## BaMgZnO3 (space group Cmcm, #63)
r2SCAN results
number of electrons in occupied 5p states per Ba atom: 5.9
normalized first moment of the occupied Ba 5p projected density of states about the VBM: -12.08 eV
number of electrons in occupied 3d states per Zn atom: 9.9
normalized first moment of the occupied Zn 3d projected density of states about the VBM: -5.03 eV
number of electrons in occupied 2p states per O atom: 5.4
normalized first moment of the occupied O 2p projected density of states about the VBM: -2.42 eV

## Y2Cu3Zn4Al (space group P-4m2, #115)
r2SCAN results
ratio of absorption cross-section to particle volume for a small sphere suspended in water at wavelengths of 400 to 700 nm: 30 μm²/μm³
ratio of absorption cross-section to particle volume for a small sphere suspended in water at wavelengths of 700 to 1350 nm: 2.8 μm²/μm³

## ZrMoO5 (space group C2/c)
r2SCAN results
C44: 17.7 GPa
C55: 72.3 GPa
C66: 24.6 GPa
C15: 28.8 GPa
C25: 0.3 GPa
C35: -44.0 GPa

## Ac3Al5SnO14 (space group P321, #150)
r2SCAN shifted to the HSE06 gap results
threshold energy for direct absorption of 1 per micrometer: 5.81 eV
computed absorption threshold measured from the band-gap energy: 0.28 eV
threshold energy for direct absorption of 10 per micrometer: 6.60 eV
direct contribution to the absorption coefficient at 589 nm: 0.00 per μm
ideal solar cell efficiency η (thickness L = 0.5 μm, direct absorption): 0.0 %

## hauerite (MnS2) (space group Pa-3, #205)
r2SCAN results
max. atomic-sphere spin moment ms: 4.28 μB
energy difference E_non-AM − EAM between the most stable non-altermagnetic and altermagnetic orders: -4.3 meV per magnetic atom
experiment: ordered moment 5 μB (pyrite, for Mn)

## Au6In2Sb (space group P-3m1, #164)
r2SCAN results
density of states at the Fermi level with spin-orbit coupling: 0.38 per eV per atom

## Zr4Co2Ga5 (space group P2/m, #10)
r2SCAN results
average net Bader charge per Zr atom: 1.37 e
average net Bader charge per Co atom: -1.17 e
average net Bader charge per Ga atom: -0.63 e

## Mg2IrGe2 (space group C2/m, #12)
r2SCAN results
g(EF): 0.28 per eV per atom

## CH3N2ORb (space group Pbca, #61)
r2SCAN+rVV10 results
C11: 41.3 GPa
C12: 17.5 GPa
C13: 21.6 GPa
C22: 32.9 GPa
C23: 19.8 GPa
C33: 43.5 GPa

## Zr2Co12Si7 (space group P-6)
r2SCAN results
number of electrons in occupied 4d states per Zr atom: 3.1
centre of gravity of the occupied Zr 4d states with respect to the Fermi energy: -2.68 eV
number of electrons in occupied 3d states per Co atom: 8.0
centre of gravity of the occupied Co 3d states with respect to the Fermi energy: -2.06 eV
number of electrons in occupied 3p states per Si atom: 3.0
centre of gravity of the occupied Si 3p states with respect to the Fermi energy: -4.13 eV

## Ba2Cu2ThS5 (space group C2/m, #12)
HSE06 results
computed Eg: 1.74 eV
experiment: band gap 1.86 eV (single crystal, single-crystal optical measurement)

## BaAg2Se2 (space group I4/mmm, #139)
r2SCAN+rVV10 results
C11: 96.5 GPa
C12: 33.2 GPa
C13: 39.6 GPa
C33: 91.9 GPa
C44: 18.7 GPa
C66: 22.4 GPa